First-principles data

Formula; Symmetry; Case; observed; Method; Remark; Result
Zn3GaAlO6; R3m; -3% uniaxial strain along [0001]; -; GGA-PBE; -; directionally averaged hole effective mass (harmonic mean) 1.136 mₑ
Ge4S5Se3; Pm; -; -; r²SCAN; doubtful: the gap is so narrow that the bands may be crossed or inverted; theoretical direct band gap 0.261 eV
WMoS4; P-6m2, No. 187; -; -; GGA-PBE; -; electron band mass 0.55 mₑ
layered LiNbO2; -; -2.4% uniaxial deformation along [0001]; -; GGA-PBEsol; -; "directionally averaged hole effective mass (harmonic mean) 0.585 mₑ; strain-induced change in total energy 4.522 meV per atom; uniaxial stress (tension positive) -6.221 GPa"
Ti2NbTa2C5; R3m, No. 160; -3% uniaxial deformation along [0001]; -; LAK; -; DOS within ~0.2 eV of E_F 0.285 states/eV per atom
Ga8Te3Se3S2; Cm; -; -; PBE+D3(BJ); -; electron band mass 0.14 mₑ
RbO4Cl; F-43m; +1.2% biaxial strain in the (001) plane; unstrained RbO4Cl (F-43m): volume 18.65 Å³/atom (diffraction); GGA-PBE; -; volume per atom 20.3 Å^3/atom
Ti3V2CN4; R-3m, No. 166; -; -; DFT-LDA; -; "lattice parameter a 2.926 Å; unit-cell edge length c 35.77 Å; density 5.891 g/cc; avg. NN distance r_NN 2.062 Å"
InTaC2; P6_3mc, No. 186; -; -; GGA-PBEsol; -; volume per atom 15.3 Å^3/atom
hcp Ni; -; ε_biax = +1.5% in the (0001) plane; unstrained Ni (Fm-3m): volume 10.94 Å³/atom (293 K, diffraction); EAM (force field); -; volume per atom 11.1 Å^3/atom
Fe3Pt2Ni3; P4mm, No. 99; -; -; PET-OMat-S (machine-learned potential); -; volume per atom 12.5 Å^3/atom
Cd3SeTe2; P-3m1; -; -; GGA-PBEsol; -; DOS within ~0.2 eV of E_F 0.346 states/eV per atom
hexagonal NiS; -; ε_biax = +1.2% in the (11-20) plane; -; PET-OMat-S (machine-learned potential); -; wavenumber of the lowest-lying optical phonon at the Brillouin zone centre (negative if imaginary) 90.63 cm-1
Sb4Se3Te3; Pmn21; -1% biaxial strain in the (010) plane; -; PBE+D3(BJ); -; theoretical direct band gap 0.440 eV
pyrochlore Y2Ge2O7; Fd-3m, No. 227; +1.2% uniaxial deformation along [111]; -; r²SCAN; -; "strain-induced change in total energy 1.317 meV per atom; uniaxial stress (tension positive) 3.495 GPa"
MgTiO3; I4/mcm, No. 140; -; -; mBJ; doubtful; directionally averaged hole effective mass (harmonic mean) 0.816 mₑ
CdI2-type MgI2; P-3m1; -1.2% biaxial strain in the (0001) plane; -; vdW-DF2; without LO-TO splitting; top zone-centre optical mode 258 cm-1
MnFe2CoNi8; Pmm2, No. 25; +1.6% biaxial strain in (010), no Poisson relaxation; -; GGA-PBEsol; -; "DOS within ~0.4 eV of E_F 0.871 states/eV per atom; near-E_F spin polarization -41.94 %; largest single-site spin moment (m_max) 3.237 μB"
WMn2Al; Fm-3m, No. 225; -; -; r²SCAN; -; "DOS within ~0.2 eV of E_F 0.381 states/eV per atom; avg. Fermi velocity v_F 3.711 10⁵ m/s; near-E_F spin polarization 7.62 %; largest single-site spin moment (m_max) 3.246 μB"
Cs2SnGeI6; P4/m, No. 83; -2% uniaxial deformation along [100]; -; GGA-PBEsol; -; "unit-cell edge length c 6.120 Å; density 4.754 g/cc; avg. NN distance r_NN 3.157 Å; minimum first-shell coordination distance d_min of Ge 2.918 Å; longest Ge bond length in the first coordination shell 3.060 Å; mean lateral strain ε_lat 0.655 %"
hexagonal MnTe; -; -; ordered moment 5 μB (NiAs type, for Mn); GGA-PBE; -; largest single-site spin moment (m_max) 4.076 μB
HfTiCr2N4; P2/m, No. 10; -; -; GGA-PBEsol; -; ΔH_f -1.27 eV per atom
CuAlAsBr; I212121; +0.8% biaxial strain in the (001) plane; -; GGA-PBE; -; theoretical direct band gap 1.172 eV
Ba2CaHf3O9; P-3m1, No. 164; -; -; r²SCAN; doubtful; ΔH_f -3.59 eV per atom
HfZr2Al; Fm-3m; -; -; GGA-PBE; -; ΔH_f -0.10 eV per atom
zinc blende CuI; -; Pc starting geometry; -; GFN1-xTB (tight binding); -; relative energy vs. the sphalerite-type polymorph 0.11 meV per atom
PbCdS2; R3m; at 4 GPa; -; PET-OMat-S (machine-learned potential); -; volume per atom 28.1 Å^3/atom
IrPdSi2; Pmn2_1, No. 31; ε_biax = +1.5% in the (001) plane; -; GGA-PBEsol; -; volume per atom 14.5 Å^3/atom
Pb2BiTaO6; Amm2, No. 38; applied [001]–[100] shear of +2.25%; -; GGA-PBEsol; -; theoretical bandgap 1.49 eV
Sr2HfRuO6; C2/m, No. 12; +2% biaxial strain in (001), no Poisson relaxation; -; GGA-PBE; -; theoretical bandgap 0.00 eV
Al4PAs2Sb; Pm; +1.6% uniaxial strain along [001]; -; DFT-LDA; -; electron band mass 0.25 mₑ
InGaAl2O6; Cm, No. 8; -; -; optB88-vdW; doubtful: it includes the strain energy of another functional's geometry; ΔH_f -2.52 eV per atom